crystal; space group; measured; functional; calculated band gap E_g [eV]
antarcticite (CaCl2·6H2O); -; -; r2SCAN+rVV10; 5.47
Ca2LaRuO6 (calcium lanthanum ruthenium oxide); #7; -; r2SCAN; 1.54
Ca7H12Cl2; #174; -; r2SCAN; 4.25
wurtz-stannite AgCd2GaSe4; Pmn21; band gap = 1.7 eV (293 K, optical absorption edge); r2SCAN+rVV10; 0.98
scheelite-type strontium chromate; -; SrCrO4 (P21/c): band gap = 2.44 eV (powder, UV-visible diffuse reflectance); r2SCAN; 2.72
CuMg31O32 (copper magnesium oxide); #221; -; r2SCAN; 0.77
Sr2Ca2As2O; #139; -; r2SCAN+rVV10; 1.43
copper tungsten sulfide; #111; Cu2WS4 (I-42m): optical gap = 2.1 eV (roughly, at an unstated temperature, by diffuse reflectance, on a powder); r2SCAN+rVV10; 1.46
SnSe2; Fd-3m; SnSe2 (P-3m1): band gap = 1.2 eV (300 K, optical absorption); r2SCAN+rVV10; 0.54
Sb2O3; Pccn; band gap = 3.32 eV (powder, UV-Vis diffuse reflectance); r2SCAN; 2.66
CaGeF6; #148; -; r2SCAN; 7.48
ordered BaSe0.75S0.25; #166; -; r2SCAN+rVV10; 2.32
KAu(NO3)4; #14; -; r2SCAN; 2.60
NaSc(BH4)4; #63; -; r2SCAN; 5.40
Zn2In2O5 (zinc indium oxide); #160; Zn2In2O5 (phase not stated): band gap = 2.9 eV (3.6e+20 carriers per cm³); r2SCAN; 1.31
Ba2LaTaO6 (barium lanthanum tantalum oxide); #148; -; r2SCAN; 4.21
BaCo2F6; P-31m; -; r2SCAN+U; 3.96
PtGeS; Pca21; -; r2SCAN; 1.04
brenkite (Ca2(CO3)F2); -; -; r2SCAN; 6.01
strontium arsenate; #166; -; r2SCAN; 5.03
Y2Ti2O5Se2; I4/mmm; -; r2SCAN; 0.56
K3Gd(BH4)6; #14; -; r2SCAN; 4.29
CdAl4P4Se; #160; -; r2SCAN; 1.87
Sc2WO6; P321; -; r2SCAN; 3.49
SrGe2F6; #12; -; r2SCAN+rVV10; 4.19
antimony selenoiodide; #62; band gap = 1.71 eV; r2SCAN+rVV10; 1.63
Ti4ON3; #221; -; r2SCAN; 0.00
MgRh6P4 (magnesium rhodium phosphide); #187; -; r2SCAN; 0.00
sodium manganese carbonophosphate; #11; -; r2SCAN+U; 3.86
Cu2HgGeSe3S; Cm; -; r2SCAN; 0.00
ordered Hg0.5Cd0.5Se; #31; -; r2SCAN+rVV10; 0.15
AgIrF7 (silver iridium fluoride); #62; -; r2SCAN; 0.20